compound; space group; case; functional; remark; result; experiment
Ba3HfO9Ti2; No. 99; -; r2SCAN+rVV10; without LO-TO splitting; ω_max(Γ) 726 cm^-1; -
ordered W0.5Mo0.5S2; -; two-dimensional crystal, biaxial in-plane strain ε = +0.75%; PBE; -; calculated min. direct gap 1.625 eV; -
AlCo2Ir; No. 123; -; BLYP; doubtful: it includes the strain energy of another functional's geometry; formation energy from the elements -0.2 eV atom⁻¹; -
IrSi; No. 221; -; PET-OMat-S (machine-learned potential); -; average volume per atom 14 A^3/atom; IrSi (Pnma): volume 13.99 Å³/atom (diffraction)
Fe5MnNi6; No. 123; -; PBEsol; -; net magnetic moment μ 1.5 μB/atom; -
cubic Ag2O; Pn-3m; +2.4% shear strain between [001] and [110]; PBE; -; calculated bandgap 0.0 eV; unstrained Ag2O (Pn-3m): band gap 1.2 eV (300 K)
ordered Zr0.25Ti0.75Si; No. 6; (001)-plane biaxial strain: +1.5%; PBEsol; -; "lattice parameter a 5.132 Å; unit cell dimension b 3.716 Å; lattice constant c 6.513 Å; mass density 4.642 g/cm³; average nearest-neighbour interatomic distance 2.518 Å; smallest first-neighbour distance of silicon 2.424 Å"; -
B3NP2; No. 36; -; PBE; doubtful: it includes the strain energy of another functional's geometry; formation energy from the elements -0.5 eV atom⁻¹; -
Bi2Fe2O13Pb4; No. 44; -; r2SCAN; -; maximum site-projected spin moment 3.560 Bohr magnetons; -
vacancy-ordered double perovskite Cl6Rb2Sn; -; -; PBEsol; -; "lattice parameter a 10.09 Å; mass density 3.249 g/cm³; average nearest-neighbour interatomic distance 2.694 Å"; a = 10.096 Å (K2PtCl6 type)
MoN2Nb; No. 164; (0001)-plane biaxial strain: +1.6%; PBE; -; "lattice parameter a 2.942 Å; lattice constant c 5.724 Å; mass density 8.393 g/cm³; average nearest-neighbour interatomic distance 2.213 Å; smallest first-neighbour distance of molybdenum 2.206 Å; maximum distance from Mo to its first-shell neighbors 2.206 Å"; -
Zr3N; P6322; -; PBE; -; "mass density 6.524 g/cm³; average nearest-neighbour interatomic distance 2.268 Å; lattice parameter a 5.662 Å; lattice constant c 5.275 Å; ⟨d_NN⟩ (N site, 6-fold coordination) 2.268 Å"; -
2H-SiC; P63mc; +1.5% shear strain between [1-100] and [0001]; PBEsol; -; static dielectric constant ε_0 11; unstrained SiC (hexagonal (α), P63mc): static permittivity 10
BeAl2P2S; P-6m2; -; PBE; -; wavenumber of the lowest-lying optical phonon at the Brillouin zone centre (negative if imaginary) -67.44 cm^-1; -
CdSe2Sn2Te; No. 5; -; SCAN; -; calculated bandgap 0.0 eV; -
Fe4N; No. 166; -; PBEsol; -; "mass density 8.107 g/cm³; average nearest-neighbour interatomic distance 2.127 Å; lattice parameter a 2.615 Å; lattice constant c 24.63 Å; minimum pair distance r_min around Fe sites 1.900 Å"; Fe4N (roaldite, γ', Pm-3m): density 7.21 g/cm³
Ba2CoInO5; No. 74; -; PBE+U; -; maximum site-projected spin moment 2.860 Bohr magnetons; -
LaSnZn; No. 46; -; WC; -; density of states within about 0.2 eV of the Fermi energy 0.596 states/eV per atom; -
Pt2SnZn; No. 216; at 16 gigapascals; PBEsol; -; average volume per atom 15 A^3/atom; -
GePt2; No. 194; -; PBEsol; -; density of states within about 0.2 eV of the Fermi energy 0.528 states/eV per atom; -
AgLi2Pb; No. 216; -; rev-vdW-DF2; -; formation energy from the elements -0.3 eV atom⁻¹; -
BaBr3Cs; No. 62; at the lattice parameters of CsSrBr3; HSE06@PBE; -; calculated bandgap 5.9 eV; -
Ga2Al2Se3S; P3m1; at 3 GPa; r2SCAN+D4; -; calculated bandgap 1.1 eV; -
CuIrMo2; No. 25; at 6 gigapascals; LDA; -; average volume per atom 13 A^3/atom; -